{"formula": "ordered Sn0.25Ge0.75", "sg": "#115", "case": "+0.5% biaxial strain in the (001) plane", "xc": "LDA", "calculated band gap [eV]": 0.00}
{"formula": "Sn5SeTe4", "sg": "R-3m", "case": "on the lattice of Pb5SeTe4", "xc": "HSE", "calculated band gap [eV]": 0.36}
{"formula": "LaAuSi2", "sg": "#166", "case": "on the lattice of LaRhSi2", "xc": "r²SCAN", "calculated band gap [eV]": 0.00}
{"formula": "Sr2AgO2I", "sg": "#166", "xc": "r²SCAN", "calculated band gap [eV]": 3.14}
{"formula": "Ga2AlN3", "sg": "P3m1", "case": "+2% uniaxial strain along [0001]", "xc": "HSE", "calculated band gap [eV]": 3.45, "experiment": "Ga2AlN3 (alloy, P63mc): band gap 4.09 eV (film, photoluminescence peak)"}
{"formula": "indium monosulfide", "sg": "#160", "case": "on the lattice of InSe", "xc": "r2SCANh", "calculated band gap [eV]": 1.34, "experiment": "unstrained InS (β, orthorhombic, Pnnm): band gap 2.07 eV (indirect)"}
{"formula": "Ba2MgTe2Cl2", "sg": "#139", "xc": "GW (G0W0@HSE06)", "calculated band gap [eV]": 3.04}
{"formula": "silver lanthanum molybdate", "sg": "#82", "case": "-1.5% biaxial strain in the (001) plane", "xc": "HSE", "calculated band gap [eV]": 3.94}
{"formula": "InGa2Al2Sb5", "sg": "Cm", "xc": "r2SCAN0", "calculated band gap [eV]": 1.86}
{"formula": "CaTiN2", "sg": "#59", "xc": "LDA", "calculated band gap [eV]": 0.54}
{"formula": "MnNi2Pt9", "sg": "P-3m1", "xc": "HSE", "calculated band gap [eV]": 0.00}
{"formula": "InGaSe2I2", "sg": "#8", "case": "+1.5% biaxial strain in the (010) plane", "xc": "HISS", "calculated band gap [eV]": 2.47}
{"formula": "BaCdOSe", "sg": "#186", "case": "on the lattice of BaCdOS", "xc": "GGA-PBEsol", "calculated band gap [eV]": 1.74}
{"formula": "Ru2Si", "sg": "#189", "case": "on the lattice of Co2Si", "xc": "BEEF-vdW", "calculated band gap [eV]": 0.00}
{"formula": "Sr5Te3SSe", "sg": "#8", "xc": "HSE", "calculated band gap [eV]": 2.49}
{"formula": "YRu", "sg": "#221", "xc": "WC", "calculated band gap [eV]": 0.00}
{"formula": "MgZn4Se2Te3", "sg": "I-4m2", "case": "+2.4% uniaxial strain along [001]", "xc": "HSE", "calculated band gap [eV]": 2.00}
{"formula": "CaCu4Cd", "sg": "#216", "case": "on the lattice of CaCu4In", "xc": "HSE", "calculated band gap [eV]": 0.00}
{"formula": "Li2YAlO4", "sg": "#121", "xc": "HSE", "calculated band gap [eV]": 6.91}
{"formula": "CaLi2InS4", "sg": "#121", "xc": "HSE", "calculated band gap [eV]": 0.00}
{"formula": "wurtzite-kesterite copper zinc silicon sulfide", "case": "+2.4% biaxial strain in the (100) plane", "xc": "HSE", "calculated band gap [eV]": 2.87, "experiment": "unstrained Cu2ZnSiS4 (α, orthorhombic): band gap 3.04 eV"}
{"formula": "In3Al3P5Sb", "sg": "P3m1", "xc": "HSE", "calculated band gap [eV]": 0.24}
{"formula": "BaAuGe3", "sg": "I4mm", "case": "on the lattice of BaIrGe3", "xc": "WC", "calculated band gap [eV]": 0.00}
{"formula": "zinc germanate", "sg": "#65", "case": "on the lattice of Zn2SnO4", "xc": "PBE0", "calculated band gap [eV]": 2.93, "experiment": "unstrained Zn2GeO4 (R-3): band gap 4.68 eV"}